## CdCrSi4O10 (P4/ncc, no. 130)
hybrid DFT (HSE06) results
calculated band gap: 3.70 eV

## Ag4Cl2IBr (Fmm2, no. 42)
hybrid DFT (HSE06) results
density: 4.817 g/cm³
mean distance to the nearest neighbour: 2.677 Å

## WC-type VC
OFR2 results
calculated band gap: 0.00 eV
expt.: VC (NaCl type, Fm-3m): band gap = 0 eV (a metal, no gap)

## GeBi2Sb2Te7 (P3m1, no. 156)
r²SCAN+rVV10 results
hole mass (harmonic mean over directions): 0.140 m_e

## BaSr2Ti3O9 (P-3m1, no. 164), (0001)-plane biaxial strain: +2.4%, cell clamped out of plane
SevenNet-l3i5 (machine-learned potential) results
energy relative to the unstrained cell: 16.96 meV/atom
mean in-plane stress, positive in tension: 8.659 GPa

## W2CoNiSi2 (R-3m, no. 166)
vdW-DF-C09 results
density of states within about 0.2 eV of the Fermi level: 0.738 states/eV per atom

## Eu3Mg4Y (P4/mmm)
SevenNet-l3i5 (machine-learned potential) results
energy of formation: -0.08 eV per atom

## La3Ni2S6 (I4/mmm, no. 139), (001) biaxial strain, ε = -2.4%
DFT (r2SCAN) results
density of states within about 0.4 eV of the Fermi level: 0.422 states/eV per atom
energy relative to the unstrained cell: 15.16 meV/atom
mean in-plane stress, positive in tension: -4.763 GPa

## Sc5Pt4In (P4/mmm, no. 123)
r²SCAN+rVV10 results
remark: doubtful: it includes the strain energy of another functional's geometry
energy of formation: -1.16 eV per atom

## Na2AlH5 (P4/mmm)
SCAN results
volume: 11.9 Å³ per atom

## stannite-type Cu2ZnSiS4, (110) biaxial strain, ε = +1.6%
DFT (r2SCAN) results
median energy of the optical transitions: 6.035 eV
energy relative to the unstrained cell: 4.275 meV/atom
mean in-plane stress, positive in tension: 2.493 GPa

## Pr2O2S (P-3m1, no. 164), (11-20) biaxial strain, ε = +0.5%
DFT (PBEsol) results
volume: 17.6 Å³ per atom

## CsSrP (P4/nmm, no. 129)
mBEEF results
mean electron mass: 0.41 electron masses

## Ag2Zn2AlGaSe6 (P1, no. 1), uniaxial [010] strain of -1.5%
DFT (r2SCAN) results
mean electron mass: 0.13 electron masses

## BaMnO3 (P-3m1)
SevenNet-0 (machine-learned potential) results
remark: not the ground state
bulk modulus: 104 GPa

## Mo2Au (I4/mmm, no. 139), under 20 GPa pressure
DFT (PBEsol) results
density of states within about 0.2 eV of the Fermi level: 0.697 states/eV per atom
mean Fermi velocity: 5.836 10⁵ m/s

## CaLi4P2 (R-3m, no. 166)
PET-MAD-S 1.6 (machine-learned potential) results
lowest optical phonon at the zone centre (negative if imaginary): 145.6 cm⁻¹

## BaSr4Mg4 (I4/mmm, no. 139)
SevenNet-l3i5 (machine-learned potential) results
remark: doubtful: it relaxed to a cell whose proportions differ from the given one's by over 8%
bulk modulus: 16 GPa

## MgPb4SSe4 (I4/m, no. 87), (001) biaxial strain, ε = -0.5%
DFT (PBEsol) results
volume: 26.1 Å³ per atom

## NaSbF6 (Fm-3m, no. 225)
DFT-LDA results
remark: doubtful
hole mass (harmonic mean over directions): 4.231 m_e

## CuMnO2 (P-1, no. 2), (001) biaxial strain, ε = -2%
DFT-LDA results
largest spin moment on one atom: 3.716 μB
expt.: unstrained CuMnO2 (triclinic low-temperature crednerite (C-1 setting), P-1): ordered moment = 3.03 μB (for Mn, 4 K, neutron powder diffraction)

## MnCo3Pt2Ni2 (P-4m2, no. 115), under 4 GPa pressure
DFT (PBEsol) results
density of states within about 0.2 eV of the Fermi level: 1.107 states/eV per atom
spin polarisation near the Fermi level: -16.79 %
largest spin moment on one atom: 3.200 μB

## LaRh2O6 (P-31m, no. 162), (10-10) biaxial strain, ε = -1.2%
DFT (PBEsol) results
net moment: 0.27 μB per atom

## CdZrF6 (Cmme, no. 67)
DFT (r2SCAN) results
volume: 12.6 Å³ per atom